DFT results

B2 TiPt (Pm-3m) | r2SCAN+rVV10 | volume per atom: 16 A^3/atom [experiment: volume 16.26 Å³/atom (diffraction)]
Ga1 Hg1 Se2 (I-42m) | MACE-MPA-0 (machine-learned potential) | volume per atom: 27 A^3/atom
GeSi3C3Sn (P3m1) | PET-OMAD-S (machine-learned potential) | volume per atom: 14 A^3/atom
In1 N4 Sc2 Y1 (P4mm) | PET-MAD-S 1.6 (machine-learned potential) | volume per atom: 13 A^3/atom
Li2 O3 Ti1 (C2/m), C2/m order with 50% unlike pairs | SevenNet-l3i5 (machine-learned potential) | volume per atom: 9 A^3/atom [experiment: Li2 O3 Ti1 (C2/c): volume 8.86 Å³/atom (diffraction)]
ordered Hf0.5Zr0.5N (P4/nmm) | PET-MAD-S 1.6 (machine-learned potential) | volume per atom: 12 A^3/atom
C2 Si1 Ti1 (P3m1), P3m1 order with 12% unlike pairs | PBE | volume per atom: 12 A^3/atom
Ga (Cmce), +3.6% biaxial strain in the (100) plane | SevenNet-l3i5 (machine-learned potential) | volume per atom: 21 A^3/atom [experiment: unstrained Ga (Cmce): volume 19.59 Å³/atom (diffraction)]
In3 P1 Sb2 (I-4m2) | PET-MAD-S 1.6 (machine-learned potential) | volume per atom: 32 A^3/atom
C2 Fe1 Li1 O6 (R32) | PET-OMat-S (machine-learned potential) | volume per atom: 10 A^3/atom
ordered Ta0.5Nb0.5N (C2/m), at 6 GPa | MACE-MPA-0 (machine-learned potential) | volume per atom: 11 A^3/atom
Rh3 Ru5 (Im-3m) | r2SCAN+rVV10 (remark: doubtful) | volume per atom: 14 A^3/atom
Nb1 Sc1 Sn4 (F222) | PBEsol | volume per atom: 21 A^3/atom
Ga5 In1 N6 (Cm), +3% uniaxial strain along [001] | PET-OMAD-S (machine-learned potential) | volume per atom: 12 A^3/atom
ilmenite-type MnSnO3 (R-3) | SevenNet-l3i5 (machine-learned potential) (remark: not the ground state) | volume per atom: 13 A^3/atom [experiment: volume 12.02 Å³/atom (diffraction)]
Cu7 Mn1 Sb4 (Amm2), -2% uniaxial strain along [001] | PET-OMat-S (machine-learned potential) | volume per atom: 17 A^3/atom
rock-salt TaC (Fm-3m), -1.5% uniaxial strain along [111] | PET-OMAD-S (machine-learned potential) | volume per atom: 11 A^3/atom [experiment: unstrained TaC (Fm-3m): volume 11.04 Å³/atom (diffraction)]
Bi1 O6 Pb2 Ta1 (Amm2) | PBEsol | volume per atom: 17 A^3/atom
Ga2AlSb3 (C2/m), +2% biaxial strain in the (001) plane | r2SCAN | volume per atom: 24 A^3/atom
In3GaSe3S (P3m1), -2% biaxial strain in the (0001) plane | PET-MAD-S 1.6+D3(BJ) (machine-learned potential) | volume per atom: 27 A^3/atom
Ag1 O3 Ta1 (Pm-3m) | PBE | volume per atom: 13 A^3/atom [experiment: Ag1 O3 Ta1 (R3c): volume 12.10 Å³/atom (diffraction)]
ordered InP0.5As0.5 (P-4m2), +0.5% biaxial strain in the (001) plane | CHGNet 0.3.0 (machine-learned potential) | volume per atom: 28 A^3/atom
Sc2 Se4 Zn1 (I-42m) | PBE | volume per atom: 29 A^3/atom
ordered Cd0.5Hg0.5Se (P-4m2), +0.5% biaxial strain in the (001) plane | WC | volume per atom: 29 A^3/atom
Ge1 N8 Si4 Zr1 (R3m) | SevenNet-l3i5+D3(BJ) (machine-learned potential) | volume per atom: 9 A^3/atom
Al2 Nb1 Ti1 (Cmmm) | PBEsol | volume per atom: 16 A^3/atom
Te (Pmma) | PET-OMat-S (machine-learned potential) | volume per atom: 34 A^3/atom [experiment: Te (P3221): volume 33.77 Å³/atom (diffraction)]
I1 Mg1 N1 Zn1 (R3m), at 4 GPa | PBE+D3 | volume per atom: 16 A^3/atom
lonsdaleite-type Sn | GFN1-xTB (tight binding) | volume per atom: 35 A^3/atom [experiment: Sn (I41/amd): volume 27.06 Å³/atom (298 K, diffraction)]
Cl3 H1 Rb4 (P4/mmm), -0.5% biaxial strain in the (100) plane | PBEsol+D3 | volume per atom: 33 A^3/atom
ordered CuGa0.5Al0.5Se2 (I-4), +3% uniaxial strain along [100] | PET-OMAD-S (machine-learned potential) | volume per atom: 22 A^3/atom
ordered Sn0.2Ge0.8Se0.2Te0.8 (R3m), +1.5% uniaxial strain along [0001] | PBEsol | volume per atom: 27 A^3/atom